Calculated properties

GaAlP2 [R3m], neutral P vacancy defect (Vac_P) (next to 3 Al and 1 Ga), 28-atom host supercell, chemical potentials taken from the elemental phases by MACE-MPA-0+D3(BJ) (machine-learned potential) -> defect formation energy 3.12 eV
Al2CTe [R3m] by DFT-PBEsol -> lowest q = 0 optical phonon frequency ν_opt (minus sign if imaginary) 107.5 cm^-1
Nb by PW91 -> density of states within about 0.4 eV of the Fermi energy 1.379 states/eV per atom
MnB, thin film exposing the (001) face, roughly 8 Å in thickness, outermost Mn sites occupied by Cr by DFT (r2SCAN) -> net magnetization 1.10 μB/atom
ReMoSbS2 [Pm] by DFT-PBE -> volume per atom 19.0 Å³ per atom
Pb4TeSe3 [Pm-3m], substitutional Al impurity at the Pb site (Al_Pb) (next to 4 Se and 2 Te), substituted fraction x = 1/16 by DFT-PBEsol -> lattice parameter along the a axis 6.189 angstrom, average bond length at the dopant site (6 nearest neighbors) 2.983 angstrom, relative change in volume per atom -0.532 %
β-Co, (111) surface, 4.0 Å thick film by DFT-PBEsol -> net magnetization 1.65 μB/atom
CoPdNi [P3m1], (11-20) surface, 6.5 Å thick film by revPBE -> net magnetization 0.99 μB/atom
CdO, thin film exposing the (10-10) face, roughly 12 Å in thickness, outermost Cd sites occupied by Mg by DFT (r2SCAN) -> computed direct band gap 0.861 eV
InGaN2 [P3m1], (11-20) surface, 6.7 Å thick film by DFT-PBEsol -> EA 4.62 eV
thortveitite (Sc2Si2O7) [C2/m], neutral Sc vacancy defect (Vac_Sc), simulation box of 33 atoms by DFT-PBE -> computed width of the largest electronic gap close to EF 4.355 eV, computed energy of the lowest unoccupied state relative to the highest occupied state 0.075 eV
K2TlIn [F-43m], (110) surface, 8.7 Å thick film by DFT-PBE -> surface energy per unit area 0.20 J m-2
Zr2CN [R-3m], B substituting for C, 1 in 7 by DFT-PBEsol -> substitution energy E_sub 0.99 eV
Be3Mg [P-6m2] by DFT-PBEsol -> volume per atom 11.5 Å³ per atom
AlGaN2 [P3m1], (11-20) surface, 4.8 Å thick film by DFT-PBE -> ionization energy 5.44 eV
TaS2 [R-3m], 2D form, 3 monolayers by PBE+D3(BJ) -> work function 5.07 eV [observed: TaS2 (P63/mmc): work function 5.6 eV]
AuCu2 [P-3m1], (11-20) surface, 6.8 Å thick film by PBE+D3(BJ) -> work function 4.64 eV
Cu3Al [P4/mmm], neutral Cu on the Al site (Cu_Al), 32-atom host supercell, Al-rich regime by DFT-PBE -> defect formation energy 0.95 eV
NaScHgCd [P4mm] by DFT-PBEsol -> bulk modulus 38 GPa
WMo2SnTe8 [Pm], substitutional Sb impurity at the Te site (Sb_Te) (site 8 of 8), substituted fraction x = 1/16 by MACE-MPA-0 (machine-learned potential) (remark: doubtful: it includes the strain energy of another functional's geometry) -> substitution energy E_sub 0.77 eV
InGaNAs [I212121] by DFT (r2SCAN) -> lattice parameter along the a axis 5.326 angstrom, lattice constant b 5.369 angstrom, unit cell dimension c 10.47 angstrom
Mg3SSe2 [I-4m2], (100) surface, 4.1 Å film by PBE+D3(BJ) -> computed direct band gap 3.280 eV
RhO2 [P42/mnm], F substituting for O, 1 in 16 by DFT (r2SCAN) -> substitution energy E_sub -0.94 eV
WN [P63/mmc], neutral N vacancy defect (Vac_N), 32-atom host supercell, N-rich regime by PET-OMAD-S (machine-learned potential) -> defect formation energy 1.12 eV
MgO, (110) surface, 4.5 Å thick film by HSE03 -> computed band gap 2.33 eV [observed: bulk MgO (rock-salt, Fm-3m): band gap 7.8 eV (approximate)]
anti-K2NiF4-type Ca4Bi2O by revTPSS -> average electron effective mass 0.20 m_e
ZnCd3O4 [P-43m], substitutional Al impurity at the Zn site (Al_Zn), substituted fraction x = 1/4 by DFT-PBE (remark: doubtful) -> substitution energy E_sub -4.11 eV
HfWN2 [P-6m2] by LAK (remark: doubtful: it includes the strain energy of another functional's geometry) -> formation energy per atom -0.94 eV atom⁻¹
CsAlBr4 [Pnma], (001) surface, 5.1 Å thick film by HSE06@PBE -> ionization energy 7.63 eV
SnGe4CSi14 [P1] by hybrid DFT (HSE06) -> computed band gap 0.93 eV
Ge2STe [Cm], (010) surface, 8.1 Å film by DFT-PBE -> EA 4.00 eV
Tl2PbSnTe4 [C2/m], (100) surface, 7.4 Å thick film by DFT (LDA) -> density of states within about 0.2 eV of the Fermi energy 0.742 states/eV per atom